DFT results

EAM (force field) gives bcc iron (Im-3m) an average volume per atom of 11.8 Å³/atom. Measurements on it find a volume of 11.64 Å³/atom (10 K, diffraction).

CHGNet 0.3.0 (machine-learned potential) gives rhombohedral barium titanate (at 12 GPa) an average volume per atom of 12.4 Å³/atom. Experimentally, BaTiO3 (R3m) at ambient pressure has a volume of 12.83 Å³/atom (diffraction).